Computed values

At the DFT-PBEsol level, La2I3Br3 [P-6, hexagonal] (biaxial ε∥ = -2%, (11-20) plane) shows a unit-cell edge length c of 4.446 angstrom, a density of 5.635 g cm⁻³, a mean nearest-neighbour (NN) spacing of 3.137 angstrom, a distance from iodine to the closest atom in its first coordination shell of 3.238 angstrom, a longest I–neighbour distance in the first coordination sphere of 4.155 angstrom and an out-of-plane strain ε⊥ for the (11-20) orientation of 2.303 %. At the DFT-PBEsol level, VReAsP [P3m1, trigonal] (at a pressure of 1.5 GPa) shows a N(E) within ~0.2 eV of EF of 0.617 states/eV per atom and a mean Fermi speed of 3.843 10⁵ m/s. According to PBE0@PBE, demicheleite-(I) (bismuth sulfoiodide) (under uniaxial strain of -1.5% in the [010] direction) has a calculated VBM–CBM gap of 3.12 eV. When unstrained BiSI (Pnma) is measured, the optical gap is 1.56 eV (light polarised E parallel to c). At the PBE+D3(BJ) level, GaBNAs [P-6m2, hexagonal] (under uniaxial strain of +2% in the [11-20] direction) shows a lattice parameter a of 3.294 angstrom, a unit-cell edge length c of 6.762 angstrom, a density of 4.371 g cm⁻³, a mean nearest-neighbour (NN) spacing of 1.905 angstrom, a distance from boron to the closest atom in its first coordination shell of 1.905 angstrom and a longest B–neighbour distance in the first coordination sphere of 1.919 angstrom. According to DFT-PBEsol, AlIn4BN6 [P3m1, trigonal] has an average volume per atom of 13.1 Å^3/atom. At the DFT-PBEsol level, rock-salt CdS [Fm-3m] shows an average volume per atom of 19.8 Å^3/atom. In experiments on CdS (F-43m), the volume is 24.81 Å³/atom (diffraction). According to SCAN, SnRh2V [I4/mmm, tetragonal] (biaxial ε∥ = +1%, (001) plane) has an average volume per atom of 15.1 Å^3/atom. When unstrained SnRh2V (I4/mmm) is measured, the volume is 15.04 Å³/atom (diffraction). At the DFT-r2SCAN level, a two-dimensional (2D) nanosheet of WNbS4 (+2.4% in-plane biaxial strain) shows a N(E) within ~0.2 eV of EF of 0.361 states/eV per atom, a ΔE vs. the undeformed cell of 18.32 meV atom⁻¹ and a mean normal membrane stress (tension positive) of 3.719 N/m. According to GFN1-xTB (tight binding), SiSn [R-3m, rhombohedral] has an average volume per atom of 26.5 Å^3/atom. According to DFT-HSE06, ZnCrTe2 [R-3m, rhombohedral] (remark: not the ground state) has a magnetic moment per atom of 0.98 μ_B/atom. According to GW (G0W0 from PBE), gallium phosphide has a calculated smallest direct gap of 2.778 eV. Experimentally, it has a smallest direct gap of 2.89 eV. According to DFT-PBE, In9Ni2K [P6/mmm, hexagonal] (biaxial ε∥ = -2%, (11-20) plane) has a N(E) within ~0.4 eV of EF of 0.347 states/eV per atom. At the DFT-PBEsol level, ilmenite-type magnesium titanate shows an average volume per atom of 10.2 Å^3/atom. Experimentally, it has a volume of 10.26 Å³/atom (diffraction). According to PBE+D3(BJ), ZrHf2S6 [C2/m, monoclinic] (biaxial ε∥ = -1.5%, (001) plane) has a calculated VBM–CBM gap of 0.68 eV. At the DFT-PBEsol level, SnSi9C2 [Cm, monoclinic] shows a distance from carbon to the closest atom in its first coordination shell of 1.911 angstrom and a longest C–neighbour distance in the first coordination sphere of 2.182 angstrom. According to DFT-PBEsol, CsCl-type cesium bromide [Pm-3m, cubic] has a lattice parameter a of 4.240 angstrom, a density of 4.637 g cm⁻³ and a mean nearest-neighbour (NN) spacing of 3.672 angstrom. In the lab, CsBr (Pm-3m) shows a = 4.286 Å (CsCl type, 298 K) and a density of 4.45 g/cm³ (CsCl structure, 293 K, X-ray).